Calculated properties

[BLYP] triclinic silver dimolybdate (remark: it relaxed far from the starting structure): volume per atom = 16 Å3/atom [experimental value: volume = 13.37 Å³/atom (diffraction)]
[BLYP] orthorhombic copper germanate (Pmma) (remark: it relaxed far from the starting structure): ΔEf = -1.2 eV/atom
[rVV10] monoclinic gallium telluride (C2/m) (remark: without LO-TO splitting): highest optical phonon frequency at Γ = 261 cm^-1 [experimental value: highest zone-centre phonon = 284 cm⁻¹ (Raman scattering)]
[r²SCAN] CdCl2-type nickel iodide: spin magnetic moment of Ni = 1.42 μ_B [experimental value: ordered moment = 1.6 μB (for Ni, at 4.2 K)]